1. wurtzite ZnS: Stillinger-Weber (force field) K_0 80 GPa [experiment: bulk modulus = 76 GPa (single crystal)]
2. YSi2TaO8 [#119]: SevenNet-0 (machine-learned potential) K_0 198 GPa
3. wurtzite CdSe: DFT-PBEsol K_0 52 GPa [experiment: bulk modulus = 53 GPa]
4. Fe3C2Ge [#194]: PET-OMat-S (machine-learned potential) K_0 176 GPa
5. IrMoO5 [#38]: PET-OMat-S (machine-learned potential) K_0 179 GPa
6. VRuSi [#216]: DFT-PBEsol K_0 199 GPa
7. In4GaAs5 [#160]: PET-MAD-S 1.6 (machine-learned potential) K_0 56 GPa
8. ZrPd5 [#216]: EAM (force field) K_0 185 GPa
9. MgSiO3 [R3c]: DFT-PBE K_0 214 GPa [experiment: MgSiO3 (enstatite, orthorhombic pyroxene): bulk modulus = 107.8 GPa (298 K, adiabatic, isotropic average)]
10. BAs [#187]: DFT (LDA) K_0 64 GPa [experiment: BAs (cubic, F-43m): bulk modulus = 148 GPa]
11. Zn2SSe [R3m]: PBE+D3 K_0 68 GPa
12. Au5Ag2 [#166]: EAM (force field) K_0 147 GPa
13. β-Co: RPBE K_0 191 GPa [experiment: bulk modulus = 187 GPa (fcc)]
14. CoNi2Pt [#10]: SevenNet-l3i5 (machine-learned potential) K_0 228 GPa
15. In2AlN3 [#71]: PET-MAD-S 1.6 (machine-learned potential) K_0 208 GPa
16. CaBr2 [#58], fixed CaCl2 cell: PET-OMAD-S (machine-learned potential) K_0 47 GPa